Computed values

| Compound | Space group | Case | Method | Calculated band gap [eV] | experimental value |
|---|---|---|---|---|---|
| LaNbO4 | P-4m2 | - | HSE06 hybrid DFT | 2.80 | LaNbO4 (monoclinic fergusonite, C2/c): band gap 4.35 eV (powder, UV-vis diffuse reflectance) |
| palladium ditelluride (PdTe2) | Pa-3 | - | PBE+D2 | 0.00 | PdTe2 (C6, P-3m1): band gap 0 eV (a metal, no gap) |
| chromium oxybromide (CrOBr) | - | two-dimensional crystal | WC | 0.55 | - |
| PbTiBa2O6 | Amm2 | +3.6% (100) biaxial strain | r2SCAN meta-GGA | 1.07 | - |